Calculated properties

Zr3Mn4Si4 in Immm was studied in r2SCAN, where its largest atomic moment equals 2.97 μB, its magnetisation equals 0.00 T, its size of the spin polarisation at Fermi level equals 0.00 % and its lead of parallel spins over the best other order equals -67 meV per magnetic atom.
Within r2SCAN, LaCu3Ru4O12 in Im-3 is found to have a largest atomic moment of 0.83 μB, a magnetisation of 0.22 T and a size of the spin polarisation at Fermi level of 100 %.
Within r²SCAN+U, Li2Fe2Si4O11 in P-1 (remark: the magnetic order is undecided) is found to have a largest atomic moment of 3.43 μB, a magnetisation of 0.44 T and a lead of parallel spins over the best other order of -1 meV per magnetic atom.
Within r2SCAN, LiLa12Co6 in Im-3 is found to have a largest atomic moment of 0.93 μB, a magnetisation of 0.01 T, a size of the spin polarisation at Fermi level of 4 % and a lead of parallel spins over the best other order of -16 meV per magnetic atom.
Within r2SCAN, spinel CoCr2O4 in Fd-3m is found to have a largest atomic moment of 2.42 μB, a magnetisation of 0.49 T and a lead of parallel spins over the best other order of -83 meV per magnetic atom. In experiments on it, the net moment is 0.0114 μB/atom (the net moment of a conical spiral, on a single crystal).
trirutile Ta2VO6 was studied in r²SCAN+U, where its largest atomic moment equals 2.15 μB, its magnetisation equals 0.00 T and its lead of parallel spins over the best other order equals -10 meV per magnetic atom.
Sr4NiRe2O12 in R-3m was studied in r2SCAN (remark: the magnetic order is undecided), where its largest atomic moment equals 1.67 μB, its magnetisation equals 0.00 T and its lead of parallel spins over the best other order equals 0.0 meV per magnetic atom.
CuVO3 in Im-3 was studied in r2SCAN, where its largest atomic moment equals 0.54 μB, its magnetisation equals 0.00 T and its size of the spin polarisation at Fermi level equals 100 %.
Ba2CuF6 in Cmce was studied in PBE0 (remark: the magnetic order is undecided), where its largest atomic moment equals 0.81 μB, its magnetisation equals 0.08 T and its lead of parallel spins over the best other order equals 0.0 meV per magnetic atom.
NbNiRh2 in R-3m was studied in r2SCAN (remark: the magnetic order is undecided), where its largest atomic moment equals 0.40 μB, its magnetisation equals 0.10 T, its size of the spin polarisation at Fermi level equals 14 % and its lead of parallel spins over the best other order equals 1 meV per magnetic atom.
Within r²SCAN+U, NiAsO3 in P-31m is found to have a largest atomic moment of 1.70 μB, a magnetisation of 0.00 T and a lead of parallel spins over the best other order of -11 meV per magnetic atom.
In3CrF6 in Pnnm was studied in r²SCAN+U (remark: the magnetic order is undecided), where its largest atomic moment equals 2.41 μB, its magnetisation equals 0.20 T and its lead of parallel spins over the best other order equals 0.0 meV per magnetic atom.
Within r2SCAN, Nb2MnFe3 in P6_3/mmc is found to have a largest atomic moment of 2.79 μB, a magnetisation of 0.30 T, a size of the spin polarisation at Fermi level of 5 % and a lead of parallel spins over the best other order of -48 meV per magnetic atom.
Li3Cu2O4 in C2/m was studied in r2SCAN (remark: the magnetic order is undecided), where its largest atomic moment equals 0.36 μB, its magnetisation equals 0.13 T, its size of the spin polarisation at Fermi level equals 100 % and its lead of parallel spins over the best other order equals 1 meV per magnetic atom.
Within r2SCAN, Fe4Pt5 in I4/mmm (remark: the magnetic order is undecided) is found to have a largest atomic moment of 3.34 μB, a magnetisation of 1.36 T, a size of the spin polarisation at Fermi level of 52 % and a lead of parallel spins over the best other order of 2 meV per magnetic atom.
Co7Ge in Pmm2 was studied in r2SCAN, where its largest atomic moment equals 1.95 μB, its magnetisation equals 1.58 T, its size of the spin polarisation at Fermi level equals 55 % and its lead of parallel spins over the best other order equals 111 meV per magnetic atom.
Fe14GaSi in P4/mmm was studied in r2SCAN, where its largest atomic moment equals 2.95 μB, its magnetisation equals 2.25 T, its size of the spin polarisation at Fermi level equals 37 % and its lead of parallel spins over the best other order equals 49 meV per magnetic atom.
Fe5Pt3 in Cmmm was studied in r2SCAN, where its largest atomic moment equals 3.22 μB, its magnetisation equals 1.77 T, its size of the spin polarisation at Fermi level equals 54 % and its lead of parallel spins over the best other order equals 90.8 meV per magnetic atom.
Mo4Co2C in Fd-3m was studied in r2SCAN, where its largest atomic moment equals 1.04 μB, its magnetisation equals 0.24 T, its size of the spin polarisation at Fermi level equals 35 % and its lead of parallel spins over the best other order equals 23 meV per magnetic atom.
Within r²SCAN+U, FeTiO3 in Cc is found to have a largest atomic moment of 3.40 μB, a magnetisation of 0.00 T and a lead of parallel spins over the best other order of -22 meV per magnetic atom. Experiment gives FeTiO3 (R-3) an ordered moment of 4 μB (for Fe, approximate, neutron diffraction).
TiVO3 in R-3 was studied in r2SCAN, where its largest atomic moment equals 1.86 μB, its magnetisation equals 0.00 T and its lead of parallel spins over the best other order equals -286 meV per magnetic atom.
Within r2SCAN, Zr3Co8Zn in R3m is found to have a largest atomic moment of 1.57 μB, a magnetisation of 0.67 T, a size of the spin polarisation at Fermi level of 49 % and a lead of parallel spins over the best other order of 12 meV per magnetic atom.
Within r2SCAN, Nb2CoB2 in Immm is found to have a largest atomic moment of 0.81 μB, a magnetisation of 0.00 T, a size of the spin polarisation at Fermi level of 0.00 % and a lead of parallel spins over the best other order of -20 meV per magnetic atom.
Within r2SCAN, ScMnPt6 in P4/mmm is found to have a largest atomic moment of 4.11 μB, a magnetisation of 0.44 T, a size of the spin polarisation at Fermi level of 15 % and a lead of parallel spins over the best other order of 6 meV per magnetic atom.